DFT results

## Chevrel-phase Mo6PbS8
DFT-PBEsol results
a-axis length: 9.087 Å
lattice parameter c: 11.45 Å
density ρ: 6.325 g/cm^3
average nearest-neighbor distance: 2.421 Å
min. Mo–1NN distance: 2.373 Å
distance from molybdenum to the furthest atom in its first coordination sphere: 2.751 Å
measured: a = 9.2, c = 11.43 Å, density = 6.18 g/cm³ (Chevrel)

## CrTiCN in Cm, -0.75% biaxial strain in the (001) plane
DFT-PBEsol results
a-axis length: 5.024 Å
b: 2.969 Å
lattice parameter c: 5.058 Å
density ρ: 5.887 g/cm^3
average nearest-neighbor distance: 2.043 Å
min. N–1NN distance: 2.075 Å

## L12 Pt3Ga, -0.75% uniaxial strain along [111]
DFT-PBEsol results
a-axis length: 3.886 Å
density ρ: 18.54 g/cm^3
average nearest-neighbor distance: 2.739 Å
min. Ga–1NN distance: 2.739 Å
distance from gallium to the furthest atom in its first coordination sphere: 2.757 Å
⟨ε⊥⟩: 0.235 %
measured: unstrained Pt3Ga (γ', AuCu3 type, Pm-3m): a = 3.892 Å

## tetragonal BaNi2As2 in I4/mmm
DFT-PBE results
a-axis length: 4.152 Å
lattice parameter c: 11.87 Å
density ρ: 6.567 g/cm^3
average nearest-neighbor distance: 2.586 Å
measured: a = 4.141, c = 11.642 Å (single crystal, 295 K, single-crystal X-ray diffraction)

## LaNiLi in P-62m, -1.2% uniaxial strain along [0001]
DFT-PBE results
a-axis length: 7.324 Å
lattice parameter c: 4.016 Å
density ρ: 5.463 g/cm^3
average nearest-neighbor distance: 2.800 Å
min. La–1NN distance: 2.986 Å
distance from lanthanum to the furthest atom in its first coordination sphere: 3.324 Å

## Mo2SSe2Te in P3m1, +1% biaxial strain in the (0001) plane
PBE+D3(BJ) results
a-axis length: 3.331 Å
lattice parameter c: 12.74 Å
density ρ: 6.911 g/cm^3
average nearest-neighbor distance: 2.528 Å
min. Te–1NN distance: 2.711 Å
distance from tellurium to the furthest atom in its first coordination sphere: 2.711 Å

## HfPtSe4 in P2/m
PBE+D3(BJ) results
a-axis length: 5.882 Å
b: 3.743 Å
lattice parameter c: 6.110 Å
density ρ: 8.519 g/cm^3
average nearest-neighbor distance: 2.575 Å
β (conventional cell): 92.25 °

## PdNiGe2 in Pmn21
DFT-PBE results
a-axis length: 3.553 Å
b: 5.627 Å
lattice parameter c: 6.092 Å
density ρ: 8.464 g/cm^3
average nearest-neighbor distance: 2.438 Å
min. Ge–1NN distance: 2.429 Å

## ordered Hf0.6Zr0.4N in C2/m, +1.5% biaxial strain in the (001) plane
DFT-PBE results
a-axis length: 10.86 Å
b: 3.267 Å
lattice parameter c: 7.859 Å
density ρ: 10.82 g/cm^3
average nearest-neighbor distance: 2.259 Å
min. Hf–1NN distance: 2.237 Å

## ordered Si0.5Ge0.4Sn0.1 in R3m
DFT-r2SCAN results
a-axis length: 3.981 Å
lattice parameter c: 49.03 Å
density ρ: 4.069 g/cm^3
average nearest-neighbor distance: 2.415 Å
min. Ge–1NN distance: 2.398 Å
distance from germanium to the furthest atom in its first coordination sphere: 2.538 Å

## InSbOF5 in C2/m
DFT-PBEsol results
a-axis length: 9.362 Å
b: 7.053 Å
lattice parameter c: 8.364 Å
density ρ: 4.580 g/cm^3
average nearest-neighbor distance: 1.982 Å
β (conventional cell): 114.1 °

## Ta3N5 (tritantalum pentanitride) in Imm2, -3% biaxial strain in the (001) plane
DFT-r2SCAN results
a-axis length: 3.325 Å
b: 10.31 Å
lattice parameter c: 5.134 Å
density ρ: 11.56 g/cm^3
average nearest-neighbor distance: 2.003 Å
min. N–1NN distance: 1.971 Å
measured: unstrained Ta3N5 (Ti3O5 type, C2/m): density = 10.04 g/cm³ (calculated from lattice constants, electron diffraction)